Computed values

formula; symmetry; case; theory; calculated E_gap [eV]; experiment
trigonal HfSSe; P3m1; -; HSE06 hybrid DFT; 1.4; -
Zr4TiN5; C2/m; +3% biaxial strain in the (001) plane, other dimensions held; DFT (PBE); 0.0; -
hexagonal ordered W0.5Mo0.5S2; P-6m2; +1% (0001) biaxial strain; PBE+D3(BJ); 0.8; unstrained W0.5Mo0.5S2 (alloy, P63/mmc): band gap 1.4 eV (photoluminescence at ambient conditions)
CaSrSn2O6; P4/mmm; at 3 GPa; HSE06@PBE; 3.1; -
wurtzite InP; -; uniaxial strain ε = +2% along [0001]; r²SCAN+D4; 1.0; InP (P63mc): band gap 1.42 eV (nanostructure, 300 K, photoluminescence)
hexagonal Ge2Sb2Te5; -; -3% (0001) biaxial strain; rev-vdW-DF2; 0.0; unstrained Ge2Sb2Te5 (hexagonal, P-3m1): optical gap 0.5 eV
trigonal barium magnesium phosphide BaMg2P2; P-3m1; -; AM05; 1.2; -
monoclinic ordered Hg0.125Zn0.875Te; Pm; -; HSE06@PBE; 1.6; -
In2Ga3AlAs6; P3m1; +1% biaxial strain in the (0001) plane, other dimensions held; DFT-LDA; 0.0; -
Mg2CdZnSe4; Pm; -2% uniaxial strain along [100]; DFT (PBE); 1.6; -
orthorhombic Li2O3Si; Cmc21; -2.4% (001) biaxial strain; r2SCAN meta-GGA; 6.3; -
rhombohedral indium scandium aluminum nitride In2ScAlN4; R3m; -; DFT (PBE); 1.6; -
trigonal ordered Cd0.5Hg0.5Te; P3m1; -; vdW-DF-cx; 0.0; -
SrSnO3; Pm-3m; on the lattice of BaSnO3; DFT-LDA; 1.1; unstrained SrSnO3 (perovskite, Pnma): optical gap 4.06 eV
HfZrO4; Pc; -; HSE06@PBE; 5.7; -
tetragonal GeSe8Ti3; P-4m2; at a pressure of 1 GPa; DFT (PBEsol); 0.0; -
tetragonal molybdenum manganese nitride MoMnN; I-4m2; -; DFT (PBEsol); 0.0; -
orthorhombic Bi2Na2O3S; Imm2; at a pressure of 4 GPa; HSEsol; 2.0; -
hexagonal ordered Pt2Ge0.5Si0.5; P-6m2; at a pressure of 6 GPa; revPBE; 0.0; -
monoclinic platinum cobalt silicide Pt3CoSi4; Pm; -; DFT (PBE); 0.0; -
orthorhombic ordered Ge0.5Si0.5O2; Cmmm; +2.4% (001) biaxial strain; GW (G₀W₀@LDA); 5.1; -
trigonal Cd3Hg3S5Se; P3m1; -; PBE+D3; 0.0; -
trigonal ordered Si0.5Ge0.25Sn0.25; P3m1; +2.4% (11-20) biaxial strain; DFT (PBEsol); 0.0; -
orthorhombic hafnium vanadium oxide HfVO4; Cmmm; uniaxial strain ε = -0.8% along [100]; DFT (PBEsol); 0.0; -
HfTaSiGe; Pmm2; -; DFT (PBE); 0.0; -
hexagonal Na8InHg3Pb4 intermetallic; P-6m2; -1.5% (0001) biaxial strain; PBEsol+D3(BJ); 0.0; -
ZrNiGe2Si2; F222; -; DFT (PBEsol); 0.0; -
trigonal Cd4Hg2SSe5; P3m1; -; HSE06+D3(BJ); 0.7; -
rhombohedral lithium bismuth oxide LiBiO3; R-3c; ε_biax = -3% in the (0001) plane, all other strains zero; DFT (PBEsol); 0.9; unstrained LiBiO3 (Pccn): optical gap 1.8 eV (diffuse reflectance)
cubic copper oxide Cu2O; Pn-3m; ε_biax = +2.4% in the (001) plane, all other strains zero; mBJ; 0.7; unstrained Cu2O (cuprite, Pn-3m): band gap 2.2 eV
trigonal AlBN3Sc; P3m1; -; r²SCAN0; 4.8; -
K2CdSe2O6; R-3m; -0.5% biaxial strain in the (0001) plane; DFT (PBEsol); 3.7; unstrained K2CdSe2O6 (R-3m): band gap 4.77 eV (powder, UV-vis diffuse reflectance)